First-principles data

## M'-YTaO4 (space group P2/c), Na substituting for Y, 1 in 4
hybrid DFT (HSE06) results
calculated largest Eg near the Fermi energy: 3.501 eV
calculated occupied-unoccupied gap: 0.000 eV
total spin magnetic moment of the cell: 2 μB
largest atomic spin magnetic moment: 0.453 μB
experiment: YTaO4 (P2/c): optical gap = 5.1 eV (at an unstated temperature, from absorption and luminescence, on a powder)

## La₂GeBr₂ (space group P3̄m1, No. 164), neutral Br_La defect, 35-atom supercell, referenced to the pure elements
rVV10 results
formation energy: 2.44 eV

## Be₁₂Au (space group I4/mmm, No. 139), neutral V_Be defect (site 2 of 3), 52-atom simulation cell
DFT (r2SCAN) results
average outward relaxation of the first-neighbor shell around the defect: -0.005 Å
maximum displacement of a host atom from its unrelaxed position: 0.239 Å

## MgZnS₂(112̄0) surface (space group P3m1, No. 156), film 5.8 angstroms in thickness
HSE12 results
conduction band minimum below the vacuum level: 2.67 eV